DFT results

compound, symmetry, system, theory, remark, result, measured
NbPtMo2Se8, Pmm2, -, DFT (r2SCAN), -, DOS near E_F (about ±0.4 eV) 0.532 states/eV per atom, -
La2InCd, P4/mmm, -, DFT-PBEsol, -, wavenumber of the lowest-lying optical phonon at the Brillouin zone centre (negative if imaginary) 76.64 cm^-1, -
Ba2HgSOBr2, Cm, -, mBEEF, doubtful, reciprocal of the direction-averaged inverse hole effective mass 3.358 m0, -
SrMoIr, P4/nmm, -, PET-OMAD-S (machine-learned potential), -, mean atomic volume 23 Å³/atom, -
Ru3Rh2Ag, P3m1, -, hybrid DFT (HSE06), doubtful: it includes the strain energy of another functional's geometry, ΔE_f 0.2 eV atom⁻¹, -
BeZn2O3, Imm2, -, DFT-PBEsol, -, mean atomic volume 10 Å³/atom, -
Li2O, Fm-3m, "(110) biaxial strain, ε_∥ = +2.4%, ε_⊥ = 0", r2SCAN+D3(BJ)-ATM, without LO-TO splitting, highest Γ-point phonon frequency 538 cm^-1, "unstrained Li2O (antifluorite, Fm-3m): highest zone-centre phonon 520 cm⁻¹ (powder, Raman spectroscopy)"
TiRh2NiB, P4/mmm, -, DFT-PBEsol, -, mean atomic volume 12 Å³/atom, -
Mg3HgS4, Cmmm, -, DFT-PBEsol, doubtful: two programs disagree under PBEsol, wavenumber of the lowest-lying optical phonon at the Brillouin zone centre (negative if imaginary) -54.02 cm^-1, -
Ta2RuCN2, Pm, -, PET-OMAD-S (machine-learned potential), -, mean atomic volume 11 Å³/atom, -
Sn2GeSTe2, P3m1, pressurized to 8 GPa, DFT (r2SCAN), -, mean atomic volume 25 Å³/atom, -
CoPd3, P4/mmm, (001) plane strained biaxially by -1%, SOGGA, doubtful, average v_F 3.699 10⁵ m/s, -
YNaSTe, R3m, -, hybrid DFT (HSE06), -, theoretical smallest valence-to-conduction band gap at the same k-point 2.918 eV, -
Cs3At2IBr3Cl3, Cm, -, DFT (r2SCAN), -, electron effective mass m* 1.04 m0, -
YNiAs, P63mc, in the YPdAs lattice, MACE-MPA-0 (machine-learned potential), doubtful, wavenumber of the lowest-lying optical phonon at the Brillouin zone centre (negative if imaginary) 47.40 cm^-1, -
CdAlSbSe, R3m, (0001) plane strained biaxially by -3%, CAM-B3LYP, -, theoretical band gap 3.6 eV, -
CsHS3, P21, -, hybrid DFT (HSE06), -, mean atomic volume 30 Å³/atom, -
WTiN, C2/m, -, BLYP, -, DOS near E_F (about ±0.2 eV) 0.652 states/eV per atom, -
NaLi3Sr2Te4, Cm, -, HLE17, doubtful, electron effective mass m* 0.81 m0, -
Ba2HfS2Se2, I4/mmm, (001) plane strained biaxially by -1.2%, DFT-PBEsol, without LO-TO splitting, highest Γ-point phonon frequency 387 cm^-1, -
SrAuPdSi2, I-4m2, -, WC, -, mean atomic volume 19 Å³/atom, -
ScZrIn, Cmcm, -, DFT (r2SCAN), -, theoretical band gap 0.0 eV, -
Zr4NiSn, I422, in the Zr4NiGe lattice, DFT-PBEsol, -, electrical resistivity at 300 K 98 μΩ·cm, -
SrAu2SiSSe3, P1, -, DFT (r2SCAN), -, theoretical density 6.124 g/cc; average nearest-neighbor distance ⟨d_NN⟩ 2.369 angstrom; lattice parameter a 6.469 angstrom; b-axis lattice constant 6.492 angstrom; lattice parameter c 6.565 angstrom; Au-site bond length averaged over the 5 nearest neighbours 2.892 angstrom, -